formula	space group	case	theory	remark	result	expt.
hafnium monosulfide	I41md	-	r²SCAN	without LO-TO splitting	highest phonon wavenumber at q = 0 (without LO–TO splitting) 361 cm-1	-
Al1 In2	C2/m	-	r²SCAN	-	enthalpy of formation 0.2 eV per atom	-
B3AlP2As2	R3m	-	WC	-	density of states N(E) averaged over approximately EF ± 0.2 eV 0.134 states/eV per atom	-
Al2 O5 Sn1	Cmcm	-	LDA	-	theoretical minimum direct band gap 3.334 eV	-
Rb2Pd3Se4	Fmmm	-	r²SCAN+D3(BJ)	-	effective mass of electrons 0.69 m_0	-
Pb2SeTe	P3m1	at 0.5 GPa	LDA	-	theoretical VBM–CBM gap 0.8 eV	PbSe0.5Te0.5 (alloy, Fm-3m) at ambient pressure: band gap 0.3 eV (300 K, optical gap)
Cr1 Ir3 Mn3 V1	P-6m2	ε_[11-20] = -1%, uniaxial	HISS	doubtful: the cells may differ in a second way, such as a distortion that only some of them made, so their differences needn't come from the stated change	density of states N(E) averaged over approximately EF ± 0.2 eV 0.378 states/eV per atom; strain energy -6.183 meV/atom; tension-positive uniaxial stress 0.089 GPa	-
Ga3BN4	P63mc	-	PET-MAD-S 1.6 (machine-learned potential)	-	κl,avg (300 K) 69.96 W m⁻¹ K⁻¹; basal-plane (⊥ c) lattice thermal conductivity at room temperature 63.88 W m⁻¹ K⁻¹; lattice contribution to the c-axis thermal conductivity at room temperature 82.11 W m⁻¹ K⁻¹; Tr(κL)/3 at room temperature with zero isotopic mass variance 76.27 W m⁻¹ K⁻¹	-
Be1 Se1 Te1 Zn1	Pmm2	ε_[001] = +0.5%, uniaxial	rMS-RPBEl	-	atomic volume 23 Å^3/atom	-
Ir2 Ru1	I4/mmm	-	r²SCAN	-	theoretical VBM–CBM gap 0.0 eV	-
Cd4Be2STe5	P3m1	-	PBEsol+SOC	doubtful: it includes the strain energy of another functional's geometry	enthalpy of formation -0.3 eV per atom	-
K3Bi3Te2SSe3	Cm	-	r²SCAN+rVV10	-	atomic volume 32 Å^3/atom	-
Al3 B4 N7	R3m	pressure: 10 GPa	r²SCAN	-	volume strain εV -3.379 %	-
Mg6 O8 Ti1	Fm-3m	ε_[001] = -0.75%, uniaxial	r²SCAN	-	lowest Γ-point phonon frequency excluding acoustic modes (imaginary reported as negative) 195.1 cm-1	-
Hg1 Na2 S4 Si1	I-42m	at the lattice parameters of Na2HgSiSe4	HSE06	-	theoretical VBM–CBM gap 1.7 eV	-
I1 Se1 Y1	Pmmn	ε_biax = -3% in the (001) plane, all other strains zero	rVV10	-	lowest Γ-point phonon frequency excluding acoustic modes (imaginary reported as negative) 38.82 cm-1	-